Simulation summary

FrRbAg2TeSe [C2/m] was studied in SG4, where its V/N equals 33 Å3/atom. MgCs$_{2}$H$_{4}$ [I4/mmm, no. 139] was studied in r2SCAN+D4, where its V/N equals 19 Å3/atom. Measurements on MgCs2H4 (Pnma) find a volume of 23.59 Å³/atom (diffraction). beta-Ga2O3 [C2/m] (+2% biaxial strain in the (001) plane) was studied in LDA, where its V/N equals 11 Å3/atom. When unstrained Ga2O3 (C2/m) is measured, the volume is 10.44 Å³/atom (273 K, diffraction). Heusler AlNi$_{2}$Ta was studied in EAM (force field), where its V/N equals 14 Å3/atom. Sn$_{2}$ZrS$_{3}$Se$_{3}$ [R3, no. 146] was studied in rVV10, where its V/N equals 26 Å3/atom. Within SevenNet-0 (machine-learned potential), PbMn$_{3}$ [P6$_{3}$/mmc, no. 194] is found to have a V/N of 17 Å3/atom. Within r2SCAN, Sn$_{2}$Ge$_{2}$S$_{3}$Se [Cm, no. 8] (+1% biaxial strain in the (001) plane) (remark: doubtful: it relaxed to a cell whose proportions differ from the given one's by over 8%) is found to have a V/N of 25 Å3/atom. Within r2SCAN, AlInSc$_{2}$N$_{4}$ [Pm, no. 6] (+1% biaxial strain in the (010) plane) is found to have a V/N of 14 Å3/atom. Within PBEsol, Mn$_{2}$YSiP [I4mm, no. 107] is found to have a V/N of 14 Å3/atom. GaAlZn$_{3}$CdNa$_{2}$S$_{8}$ [P1, no. 1] was studied in LDA, where its V/N equals 21 Å3/atom. Within HISS, L12 TaIr3 [Pm-3m] (at 2 GPa) is found to have a V/N of 14 Å3/atom. In the lab, TaIr3 (Pm-3m) at ambient pressure shows a volume of 14.70 Å³/atom (diffraction). Within PBEsol, Al$_{2}$CuTi [I$\bar{4}$m2, no. 119] is found to have a V/N of 15 Å3/atom. Within r2SCAN+rVV10, PdNiMnS$_{6}$ [P312, no. 149] (remark: not the ground state) is found to have a V/N of 18 Å3/atom. Ca8SnGeP2 [I4/mmm] (at 1 GPa) was studied in LDA, where its V/N equals 28 Å3/atom. Ta$_{4}$C [I4$_{1}$/amd, no. 141] was studied in r2SCAN, where its V/N equals 16 Å3/atom. Heusler InAu$_{2}$Zr was studied in HSE06, where its V/N equals 19 Å3/atom. Measurements on InAu2Zr (Fm-3m) find a volume of 19.05 Å³/atom (diffraction).